DFT results

Task: estimate the DFT (PBE) result for Co2PI in P-6m2 (external pressure of 15 GPa).
Answer: lattice constant a 3.272 angstrom, unit-cell parameter c 6.164 angstrom, ρ 8.012 g/cm³, mean nearest-neighbour distance 2.339 angstrom, shortest P nearest-neighbour distance 2.224 angstrom and maximum first-shell bond length around phosphorus 2.224 angstrom

Q: What does DFT (PBEsol) give for K2NiCl4 in P4/mmm?
A: The average volume per atom is 28 Å³/atom.

Q: What does DFT (PBEsol) give for barium metatitanate in Cmcm (external pressure of 4 GPa)?
A: The average volume per atom is 13 Å³/atom.
When BaTiO3 (R3m) at ambient pressure is measured, the volume is 12.84 Å³/atom (diffraction).

Task: estimate the DFT (PBE) result for cubic gallium(III) antimonide.
Answer: polycrystalline shear modulus in the Voigt-Reuss-Hill approximation 28.23 GPa, Young's modulus (Voigt–Reuss–Hill average) 69.98 GPa, elastic constant C11 71.67 GPa, elastic constant C12 31.35 GPa, elastic constant C44 35.37 GPa and isotropic Poisson ratio (VRH) 0.240
In experiments on it, the shear modulus is 34.2 GPa (isotropic average of measured elastic constants), the Young's modulus is 88 GPa (zincblende, isotropic polycrystal average), the C11 is 88.42 GPa (zincblende, 298 K), the C12 is 40.23 GPa (single crystal, 300 K), the C44 is 43.22 GPa (cubic) and the Poisson's ratio is 0.31 (zincblende).

Task: estimate the PET-OMAD-S (machine-learned potential) result for CuPt-ordered In2PAs in R3m (-0.5% uniaxial strain along [0001]).
Answer: lowest optical phonon frequency at Γ (imaginary shown as negative) 46.60 cm⁻¹

Task: estimate the vdW-DF-cx result for wurtzite beryllium telluride ((0001) in-plane biaxial strain of +1.5%, no out-of-plane cell relaxation).
Answer: strain energy 8.761 meV atom⁻¹ and avg. in-plane stress (+ = tension) 3.216 GPa

Task: estimate the PBE+D3(BJ) result for cubic strontium difluoride (under biaxial strain of +0.8% in the (110) plane) (remark: doubtful).
Answer: hole eff. mass (directional harmonic avg.) 2.148 mₑ

Task: estimate the Stillinger-Weber (force field) result for Cd3HgZn2Te6 in P3m1 (external pressure of 6 GPa).
Answer: average volume per atom 29 Å³/atom

Q: What does DFT (PBEsol) give for PdAuGe2 in Pmn21?
A: The average volume per atom is 17 Å³/atom.

Task: estimate the SCAN result for LiHTaNbO6 in R3.
Answer: E_form -2.4 eV per atom

Q: What does DFT-LDA give for CoPt2Fe in P4/mmm (cell parameters taken from CoNi2Fe)?
A: The calculated energy band gap is 0.0 eV.

Task: estimate the DFT (PBEsol) result for SnGe2N4 in Imma (remark: without LO-TO splitting).
Answer: highest-frequency Γ mode without LO–TO splitting 776 cm⁻¹